Calculated properties

Q: What does r2SCAN-L give for tetragonal ordered Si0.5Ge0.5 (No. 115) (biaxial ε∥ = +1.5%, (100) plane)?
A: The volume per atom is 21.9 A^3/atom.

Task: estimate the DFT-LDA result for LiO2Cl (Cmcm) (remark: doubtful: it relaxed to a cell whose proportions differ from the given one's by over 8%).
Answer: volume per atom 12.0 A^3/atom
Measurements on LiO2Cl (P42/ncm) find a volume of 14.35 Å³/atom (293 K, diffraction).

Q: What does r2SCAN+rVV10 give for monoclinic PtSn2VS8 (No. 10) (uniaxial strain ε = -3.6% along [100])?
A: The volume per atom is 20.5 A^3/atom.

Task: estimate the r2SCAN+rVV10 result for rhombohedral TiSe2 (No. 166).
Answer: volume per atom 22.8 A^3/atom
As measured, TiSe2 (P-3m1) has a volume of 21.80 Å³/atom (diffraction).

Task: estimate the MACE-MPA-0 (machine-learned potential) result for monoclinic ordered CaAuGa1.5Al0.5 (No. 8) (uniaxial strain ε = +3.6% along [100]).
Answer: volume per atom 20.5 A^3/atom

Q: What does optB86b-vdW give for orthorhombic Nb3P4 (No. 71)?
A: The volume per atom is 15.6 A^3/atom.

Task: estimate the DFT (r2SCAN) result for cubic In3GeN (No. 221) (under an applied pressure of 12 GPa).
Answer: volume per atom 18.0 A^3/atom

Q: What does PET-OMat-S (machine-learned potential) give for monoclinic CdGa2Ni6 (No. 12)?
A: The volume per atom is 12.5 A^3/atom.